| Formula | Space group | System | experiment | Method | Calculated direct band gap [eV] |
|---|---|---|---|---|---|
| KAlHf2O6 | #38 | - | - | DFT (LDA) | 3.349 |
| HfPtS2Se2 | #10 | - | - | DFT (LDA) | 0.597 |
| NaNbO3 | #160 | +2.4% biaxial strain in the (0001) plane | unstrained NaNbO3 (Pbcm): smallest direct gap 4.45 eV (295 K, spectroscopic ellipsometry) | GW (G0W0@PBEsol) | 5.042 |
| Al4PAs3 | #8 | - | - | DFT-PBE | 1.760 |